Calculated properties

Calculations on W2Cl7 (P4_2/mmc, No. 131) with a study of an altermagnet's splitting in HSE06 (with r2SCAN+U+rVV10's k-mesh correction) yield an average altermagnetic splitting ⟨ΔE⟩ from HSE06 of 0.043 eV.

With r2SCAN, we obtain for Os3As2P4 (Pmn2_1, No. 31) a ρ of 10.04 g cm⁻³, an energy relative to the most stable decomposition products of 6 meV atom⁻¹ and a cohesive energy per atom of 5.34 eV atom⁻¹.

Calculations on La4NiSb2As2 (P6_3/mmc, No. 194) with r2SCAN yield a total magnetic moment per atom of 0.00 μ_B/atom.

Calculations on Be4ReN5 (Cc, No. 9) with DD-r2SCANH with spin-orbit coupling yield a DD-r²SCANH direct–fundamental gap difference E_g,dir − E_g of 0.12 eV.

With r2SCAN+rVV10, we obtain for KCaSb (P6_3/mmc, No. 194) a volume of 31.4 Å³ per atom.

Calculations on CaMgCu2As2 (P21/m) with HSE06 with spin-orbit coupling yield a HSE06 direct–fundamental gap difference including SOC of 0.50 eV and a HSE06 energy gap without minus with spin-orbit interaction of 0.02 eV.

With r2SCAN+rVV10, we obtain for Si2O3ClF (Pc, No. 7) a layer exfoliation energy of 8.9 meV/Å², an ionisation energy of a free-standing layer of 8.68 eV, a total magnetic moment per area of an isolated single layer of 0 μB per nm², a calculated offset of the lowest direct gap above the band gap E_g in a free-standing single layer of 0.05 eV and a calculated ΔE_g (free-standing 1L − bulk) of 0.35 eV.

Calculations on Mg3Cd3Se2S4 (P-4m2, No. 115) with r2SCAN+rVV10 yield a total magnetic moment per atom of 0.00 μ_B/atom.

With r2SCAN+D4, we obtain for tetraphosphorus trisulfide diiodide (P4S3I2) (P2_1/m, No. 11) a ρ of 2.87 g cm⁻³ and an energy relative to the most stable decomposition products of 29 meV atom⁻¹.

Calculations on PbBi2ZnTe5 (R3m, No. 160) with r2SCAN+rVV10 yield a ρ of 7.34 g cm⁻³ and a cohesive energy per atom of 2.82 eV atom⁻¹.

With PBE, we obtain for YPt2Al3 (P6/mmm, No. 191) a ρ of 8.74 g cm⁻³, an energy relative to the most stable decomposition products of 53 meV atom⁻¹, a cohesive energy per atom of 5.26 eV atom⁻¹ and a density of states at the Fermi energy of 0.42 per eV per atom. In experiments on YPt2Al3 (YPt2Al3 type, Cmmm), the density is 8.93 g/cm³ (single crystal, X-ray density, single-crystal XRD).

With r2SCAN, we obtain for NaUOsO6 (Cm) a maximum local magnetic moment of 1.18 μB, a magnetic polarization J of 0.00 T and an energy change from FM to the most stable non-FM ordering of -97.9 meV per magnetic atom.

Calculations on LaNiIn (P-62m, No. 189) with r2SCAN yield a volume of 22.4 Å³ per atom.

With r2SCAN, we obtain for RbNa7Co2O6 (C2/m) a ΔH_f of -1.39 eV atom⁻¹.

Calculations on K2NiP2 (Cmcm, No. 63) with r2SCAN yield a volume of 23.0 Å³ per atom. Measurements on it find a volume of 24.76 Å³/atom (diffraction).

With r2SCAN+rVV10, we obtain for iron oxychloride (FeOCl) (Pca2_1, No. 29) a ρ of 2.99 g cm⁻³, an energy relative to the most stable decomposition products of 79 meV atom⁻¹ and a cohesive energy per atom of 4.42 eV atom⁻¹. When FeOCl (Pmmn) is measured, the density is 3.606 g/cm³ (single crystal, X-ray density).